Simulation summary

triclinic AlPS$_3$Se (P1, no. 1), +0.8% isotropic strain within the (001) plane | r²SCAN | volume 24 Å3/atom
tetragonal Mg$_4$PdSn (I422, no. 97) | HSE12s+SOC | volume 21 Å3/atom
cubic AlSb, +1.5% isotropic strain within the (110) plane | PBEsol | volume 30 Å3/atom [expt.: unstrained AlSb (F-43m): volume = 28.86 Å³/atom (diffraction)]
monoclinic Cd$_2$Sn$_3$O$_8$ (C2/m, no. 12), at a pressure of 6 GPa | vdW-DF3-opt2 | volume 13 Å3/atom
hexagonal Cs$_3$P (P6/mmm, no. 191) | PBEsol | volume 61 Å3/atom
tetragonal ZrZnBi (I4/mmm, no. 139) | HISS+SOC | volume 23 Å3/atom
ordered Ta₀.₇₅Nb₀.₂₅As₀.₂₅Sb₀.₇₅ (#8) | PET-OMAD-S (machine-learned potential) | volume 20 Å3/atom
B1 BaO, at a pressure of 1 GPa | WC | volume 20 Å3/atom
B3 BeSe | PBEsol | volume 17 Å3/atom
trigonal GaAsSiS (P3m1, no. 156) | r2SCAN+rVV10 | volume 22 Å3/atom
monoclinic PtB (C2/m, no. 12) | OFR2 | volume 12 Å3/atom [expt.: PtB (P63/mmc): volume = 9.91 Å³/atom (diffraction)]
rhombohedral GaAlNAs (R3m, no. 160) | r²SCAN | volume 16 Å3/atom
Hg6S4SeTe (P3m1) | PET-OMat-S (machine-learned potential) | volume 29 Å3/atom
trigonal MgCdSSe (P3m1, no. 156) | LDA | volume 24 Å3/atom
cubic Ca$_3$PbF$_8$ (Pm-3m, no. 221) | r²SCAN | volume 14 Å3/atom
tetragonal NbPd (P4/nmm, no. 129) | PBEsol | volume 16 Å3/atom